According to PET-MAD-S 1.6 (machine-learned potential), ordered Ge0.25Si0.75O2 in No. 12 (ε_biax = -3% in the (100) plane) has an energy relative to the unstrained cell of 25.55 meV/atom and a mean in-plane stress, positive in tension of -16.90 GPa. At the r2SCAN level, Fe2Th in No. 227 (at p = 6 GPa) shows a volume of 16.5 Å³/atom. As measured, Fe2Th (I4/mmm) at ambient pressure has a volume of 26.69 Å³/atom (diffraction). According to PBE, SnSi5C6 in No. 156 (ε_biax = -0.8% in the (0001) plane) has a strain normal to the (0001) plane of 0.180 %. At the PBE level, NbVHf2Si4 in No. 47 shows a density of 7.949 g/cm³, a mean distance to the nearest neighbour of 2.604 Å, a lattice constant a of 3.686 Å, a lattice constant b of 4.596 Å, a lattice constant c of 7.561 Å and a mean distance from the Nb site to its 12 nearest neighbours of 2.809 Å. According to PBE, Mg2InVO6 in Cc (remark: doubtful) has a hole mass (harmonic mean over directions) of 2.942 m_e. At the MACE-MPA-0 (machine-learned potential) level, Pd3NiSi4 in R3 shows a lowest optical phonon at the zone centre (negative if imaginary) of 82.37 cm⁻¹. At the PBE level, Ni3Pd3GeSi2 in No. 174 (ε_biax = -3% in the (0001) plane) shows a density of states within about 0.2 eV of the Fermi level of 0.273 states/eV per atom. According to PBE+D4, Ba2ZnAs2 in Ibam (remark: doubtful: it includes the strain energy of another functional's geometry) has an energy of formation of -0.90 eV/atom.